Computed values

According to DFT-PBEsol, the lanthanum iron silicide LaFeSi (space group P4/nmm) (at 15 GPa) has a cell volume per atom of 17 Å3/atom. According to DFT-PBEsol, L12 Pt$_3$In has a cell volume per atom of 16 Å3/atom. In experiments on it, the volume is 15.86 Å³/atom (diffraction).